Computed values

Within HSE, CsNaF2 (space group Pnma) is found to have a theoretical direct gap Eg^dir of 7.99 eV.

Mo₃Pd₂₅In₄ (space group Fm3̄m) (compare: mixture) was studied in DFT-LDA, where its LDA equilibrium volume equals 14.72 Å3/atom, its LDA-calculated formation enthalpy ΔHf at 0 K equals -0.258 eV/atom and its maximum local magnetic moment (LDA) equals 0.00 μ_B.

Within r²SCAN, CdZn₃O₄(101̄0) surface (space group P6₃mc) is found to have a specific surface energy of 0.96 J m-2.

Within G0W0 with spin-orbit coupling, Ca15Ge8SiO32 (space group P1) is found to have a theoretical E_gap of 5.05 eV.

Li₂Cu₂SiTe₃Se (space group Pnma) was studied in HSE06 with spin-orbit coupling, where its HSE06 direct–fundamental gap difference including SOC equals 0.29 eV and its Eg(HSE06) − Eg(HSE06+SOC) equals 0.14 eV.

NaHf₃N₄ (space group P6₃/mmc) was studied in r²SCAN, where its theoretical direct gap Eg^dir equals 0.39 eV.

GeNb₂Mo₂S₈(001) surface (space group Cmce) (against: TiO2) was studied in band alignment (HSE06, as a correction to r²SCAN+rVV10), where its electron barrier height Φe from rutile-phase TiO₂ at the lowest-energy face calculated with HSE06 equals 1.08 eV, its VBO relative to rutile TiO₂ (HSE06, positive for a VBM below that of the rutile) equals -3.34 eV and its HSE06 minimum band offset relative to rutile TiO₂ equals -3.34 eV.

Within HSE06, as a correction to r²SCAN+rVV10, K₂AlAsS(010) surface (space group Pbam) is found to have an ionisation energy calculated with HSE06 of 3.13 eV and an EA (HSE06, most stable surface) of 0.49 eV.

Within r²SCAN+rVV10, In₃Se₄S (space group Cm) is found to have a shear modulus of 13 GPa and a Young's modulus (Y) of 33 GPa.

Within HSE, KScSe2 (space group R-3m) is found to have an atomic volume of 26.2 Å3/atom.

Zn₆SbIO₁₂(112̄0) surface (space group R3̄) was studied in r²SCAN+rVV10, where its semilocal ionization energy equals 6.74 eV and its semi-local DFT electron affinity (EA) equals 4.82 eV.

Interstitial H in Be7HgPo6Te2 (space group C2) was studied in r²SCAN, against HSE06's band edges, where its donor ionisation energy (EC − ED) equals 1.66 eV, its acceptor charge transition level referenced to the VBM equals 0.43 eV, its ionization energy of the deepest defect level, measured from the nearer band edge equals 0.43 eV and its H⁺ interstitial formation energy at the valence band edge equals 1.44 eV.

LiMg₂BeGa₃Te₈ (space group P4̄) was studied in r²SCAN, where its shear modulus equals 18 GPa and its Young's modulus (Y) equals 45 GPa.

Within r²SCAN, Ni₂Cu₄₉Ge₆ (space group C2/m) is found to have a net magnetization of 0.00 Bohr magnetons per atom.

Within r²SCAN, Hf₃O₄(CO₄) (space group I4̄2m) is found to have a net magnetization of 0.00 Bohr magnetons per atom.

Within HSE, MgCdBe₂S₄ (space group P2₁) is found to have a theoretical direct gap Eg^dir of 4.19 eV.

Within r²SCAN, TaCoAl (space group Imma) is found to have a current spin polarization (I_maj − I_min)/(I_maj + I_min) of 8 %, a smallest principal value of the plasma frequency tensor of 3.29 eV, a plasma frequency maximized over polarization directions of 3.48 eV, a ρλ figure of merit of 15.2 10⁻¹⁶ Ω m², a resistivity–mean free path product along the most favorable axis of 14.2 10⁻¹⁶ Ω m² and a worst-axis ρλ product of 16.6 10⁻¹⁶ Ω m².

Ge24PN31 (space group R3m) was studied in r²SCANh, where its atomic volume equals 10.0 Å3/atom.

SrCa₂SiO₅ (space group P4̄c2) was studied in r²SCAN, where its K0 equals 60 GPa.

Within r²SCAN+U, Mg₃V₂O₈ (magnesium orthovanadate) (space group I4̄) is found to have a net magnetization of 0.00 Bohr magnetons per atom.

Hg₂Zn₂TeSe₃(001) surface (space group C2) was studied in r²SCAN+rVV10, where its specific surface energy equals 0.42 J m-2.

Tl₂CdO₂ (space group R3̄m) was studied in HSE, where its theoretical direct gap Eg^dir equals 2.20 eV.

LiPt₈Cu₁₅ (space group Fmmm) was studied in r²SCAN, where its mass per unit volume equals 13.61 g/cm^3, its ΔE vs. competing phases equals 22 meV/atom, its crystal binding energy relative to isolated atoms equals 4.58 eV/atom and its DOS at the Fermi level equals 0.42 per eV per atom.

Within r²SCAN+U+rVV10, V₂O₅ (vanadium pentoxide) (space group P4/nmm) is found to have a theoretical E_gap of 1.39 eV. When V2O5 (orthorhombic layered (Pmmn)) is measured, the optical gap is 2.38 eV (optical reflectance).